MgCu$_2$GeTe$_2$Se$_2$ [Fmm2]
functional: PET-OMAD-S (machine-learned potential)
mean atomic volume: 24.9 Å3/atom

Sc3Ru2Pt [Cmmm]
functional: PBEsol
mean atomic volume: 16.2 Å3/atom

Fe7Al2 [P-3m1], at 3 GPa
functional: r2SCAN
mean atomic volume: 11.8 Å3/atom

CdPbTeO$_6$ [P312]
functional: r2SCAN+rVV10
mean atomic volume: 13.3 Å3/atom

ordered In$_{0.5}$Ga$_{0.5}$N [P3m1]
functional: HSE06
mean atomic volume: 13.4 Å3/atom

NiAs-type BaO
functional: MACE-MPA-0 (machine-learned potential)
mean atomic volume: 21.6 Å3/atom

hafnium molybdenum tin sulfide HfMoSn$_2$S$_8$ [C2/m], at 1 GPa
functional: PET-OMat-S (machine-learned potential)
mean atomic volume: 23.1 Å3/atom

AgI [Fm-3m]
functional: r2SCAN
mean atomic volume: 28.7 Å3/atom
measured: AgI (P6mm): volume 34.45 Å³/atom (diffraction)

Ga3N2As [P3m1], -1% biaxial strain in the (10-10) plane
functional: HSE06
mean atomic volume: 14.5 Å3/atom

rock-salt ZrC [Fm-3m], +1.5% biaxial strain in the (110) plane
functional: MS2
mean atomic volume: 13.2 Å3/atom
measured: unstrained ZrC (Fm-3m): volume 12.98 Å³/atom (298 K, diffraction)

Zr-W compound Zr$_3$W$_2$ [I4/mmm]
functional: HSE06
mean atomic volume: 19.9 Å3/atom

Nb-Ru-Ir-Co compound NbRuIrCo [Pmmm], at 3 GPa
functional: optB88-vdW
mean atomic volume: 13.9 Å3/atom

RbCaSbCl$_6$ [P312]
functional: r2SCAN
mean atomic volume: 34.1 Å3/atom

Li$_2$Al$_2$SSe$_3$ [C2]
functional: LDA
mean atomic volume: 21.4 Å3/atom

rock-salt MgS [Fm-3m]
functional: LDA
mean atomic volume: 16.9 Å3/atom
measured: volume 17.61 Å³/atom (diffraction)

D022 NbAl3 [I4/mmm]
functional: HISS
mean atomic volume: 15.6 Å3/atom

rock-salt CdS [Fm-3m], +1.5% uniaxial strain along [001]
functional: HSE06
mean atomic volume: 20.4 Å3/atom
measured: unstrained CdS (F-43m): volume 24.81 Å³/atom (diffraction)

palladium nickel germanide PdNiGe [P4/nmm]
functional: SevenNet-0 (machine-learned potential)
mean atomic volume: 13.9 Å3/atom

RbMgAsBr6 [P312]
functional: PBEsol
mean atomic volume: 34.4 Å3/atom

strontium bismuth arsenide SrBiAs [Cmcm]
functional: PBEsol
mean atomic volume: 29.5 Å3/atom

Al$_7$P$_4$As$_3$ [R3m]
functional: LDA
mean atomic volume: 21.0 Å3/atom

MgBe$_5$S$_2$Te$_4$ [P3m1], -3% uniaxial strain along [0001]
functional: r2SCAN
mean atomic volume: 21.0 Å3/atom

Si$_2$Ge$_3$C [Cm]
functional: PBEsol
mean atomic volume: 17.3 Å3/atom

TaV5W2 [I4/mmm]
functional: LDA
mean atomic volume: 13.8 Å3/atom